formula; space group; case; functional; remark; result; experiment
RuBi2; C2/m; -; HSE; -; DOS within ~0.2 eV of EF 0.468 states/eV per atom; -
Rh7Sn3; C2/m; +3% uniaxial strain along [010]; MS-PBEl; -; DOS within ~0.2 eV of EF 0.629 states/eV per atom; -
Hf2NbAl; Cmcm; -3% uniaxial strain along [001], other dimensions held; r²SCAN+SOC; -; DOS within ~0.2 eV of EF 0.758 states/eV per atom; -
Co2RhNi2Al5; Amm2; -; r²SCAN; -; DOS within ~0.2 eV of EF 0.497 states/eV per atom; -
ordered Ti1.5Hf1.5C2; P3m1; on the lattice of Ti3V3C4; r²SCAN; -; DOS within ~0.2 eV of EF 0.256 states/eV per atom; -
Ag3Al4; R-3m; -; r²SCAN; doubtful: the k-mesh, or the interpolation on it, may be too coarse; DOS within ~0.2 eV of EF 0.312 states/eV per atom; -
TiAsS4; P2/m; -; r²SCAN+D3(BJ); -; DOS within ~0.2 eV of EF 0.327 states/eV per atom; -
Ca2PdAu3In2; P3m1; +2% biaxial strain in the (0001) plane; TM; -; DOS within ~0.2 eV of EF 0.481 states/eV per atom; -
NbCo2Si; Fm-3m; -; LDA; -; "DOS within ~0.2 eV of EF 1.145 states/eV per atom; average electron speed at the Fermi level 1.882 10⁵ m/s; spin polarization ratio near the Fermi energy -52.39 %; largest local magnetic moment (spin contribution) 0.652 μB"; -
SiTe2; I4/mcm; at 1.5 GPa; WC; -; DOS within ~0.2 eV of EF 0.490 states/eV per atom; -
CdAg4As2; R-3m; -; HSE; -; DOS within ~0.2 eV of EF 0.084 states/eV per atom; -
L10 CoPt; P4/mmm; -; WC; -; "DOS within ~0.2 eV of EF 1.084 states/eV per atom; average electron speed at the Fermi level 3.874 10⁵ m/s; spin polarization ratio near the Fermi energy -61.91 %; largest local magnetic moment (spin contribution) 1.804 μB"; ordered moment = 1.7 μB (for Co, on a powder)
PbHg2Se2Te; P3m1; -; SCAN+rVV10; -; DOS within ~0.2 eV of EF 0.236 states/eV per atom; -
TiMnFePt; Pmmm; -2.4% uniaxial strain along [001]; GGA-PBEsol; -; "DOS within ~0.2 eV of EF 0.963 states/eV per atom; average electron speed at the Fermi level 2.589 10⁵ m/s; spin polarization ratio near the Fermi energy -23.87 %; largest local magnetic moment (spin contribution) 2.798 μB; ΔE vs. the undeformed cell 2.693 meV atom⁻¹; σ_uniaxial (tensile > 0) -1.806 GPa"; -
HfCo6Sn; P4/mmm; -; mBEEF; -; "DOS within ~0.2 eV of EF 0.694 states/eV per atom; spin polarization ratio near the Fermi energy -21.42 %; largest local magnetic moment (spin contribution) 1.618 μB"; -
Sc4ZrCd5; P4/mmm; -; r²SCAN; -; "DOS within ~0.2 eV of EF 0.886 states/eV per atom; Voigt–Reuss–Hill shear modulus 36.96 GPa; VRH-averaged elastic modulus E 95.71 GPa; single-crystal elastic constant C11 99.64 GPa; single-crystal elastic constant C12 65.98 GPa; single-crystal elastic constant C13 68.01 GPa"; -